{"formula": "Zn3Cd2Se2Te3", "sg": "R3m, #160", "xc": "PET-MAD-S 1.6 (machine-learned potential)", "incompressibility [GPa]": 46}
{"formula": "PtCo", "sg": "Pmma, #51", "lab value": "PtCo (P4/mmm): net moment = 1.2 μB/atom", "xc": "rev-vdW-DF2", "remark": "not the ground state", "net magnetization [μB/atom]": 0.0}
{"formula": "Pb2Sn2CdTe5", "sg": "P3m1", "xc": "DFT (LDA)", "hole effective mass mh* harmonically averaged over directions [m_e]": 0.529}
{"formula": "CoZr2Si2", "sg": "C2/m, #12", "case": "-2% uniaxial strain parallel to [100]", "xc": "PET-OMat-S (machine-learned potential)", "strain energy Es [meV/atom]": 4.346, "uniaxial normal stress (compression negative) [GPa]": -4.431}
{"formula": "AlB3P2As2", "sg": "P3m1, #156", "case": "-2% biaxial strain parallel to (0001)", "xc": "PET-OMat-S (machine-learned potential)", "cell volume per atom [A^3/atom]": 14}
{"formula": "HgScCsBr6", "sg": "P312, #149", "case": "at 1 GPa", "xc": "DFT (r2SCAN)", "a [Å]": 7.110, "lattice parameter c [Å]": 7.582, "crystallographic density Dx [g/cm³]": 4.291, "average nearest-neighbor distance [Å]": 2.763, "average of the 6 shortest interatomic distances from the Sc site [Å]": 2.653}
{"formula": "SrAl2Se4", "sg": "Cccm", "lab value": "a = 6.27 Å (crystal structure determination, on the paper's own axes)", "xc": "DFT (r2SCAN)", "a [Å]": 6.222, "lattice constant b [Å]": 11.03, "lattice parameter c [Å]": 11.06, "crystallographic density Dx [g/cm³]": 4.003, "average nearest-neighbor distance [Å]": 2.515}
{"formula": "SnAgZr", "sg": "I4mm, #107", "xc": "OFR2", "average DOS within approximately ±0.2 eV of the Fermi level [states/eV per atom]": 0.609, "Fermi velocity averaged over the Fermi surface [10⁵ m/s]": 4.565}
{"formula": "hcp Zn", "xc": "optB88-vdW", "ρλ figure of merit for c-axis transport [10⁻¹⁶ Ω m²]": 6.621}
{"formula": "Ru", "sg": "Fm-3m, #225", "lab value": "Ru (hcp, P63/mmc): shear modulus = 173 GPa (298 K, annealed), Young's modulus = 422 GPa, Poisson's ratio = 0.25 (298 K, annealed)", "xc": "DFT (r2SCAN)", "average DOS within approximately ±0.2 eV of the Fermi level [states/eV per atom]": 1.025, "Fermi velocity averaged over the Fermi surface [10⁵ m/s]": 7.162, "shear modulus (VRH average) [GPa]": 193.0, "Young's modulus E in the Hill approximation [GPa]": 485.4, "total energy relative to the hexagonal close-packed (A3) phase [meV/atom]": 121.1, "ν_VRH": 0.258}
{"formula": "CrPb2", "sg": "P6222", "xc": "r²SCAN+SOC", "remark": "not the ground state", "average DOS within approximately ±0.2 eV of the Fermi level [states/eV per atom]": 0.472, "maximum local spin moment [μ_B]": 4.200, "highest atom-resolved orbital moment mL in absolute value [μ_B]": 0.011}
{"formula": "Mo2HfO8", "sg": "P-3m1, #164", "xc": "r²SCAN+D3(BJ)", "minimum optical phonon frequency ω_min at the Γ point (imaginary modes negative) [cm⁻¹]": 20.02}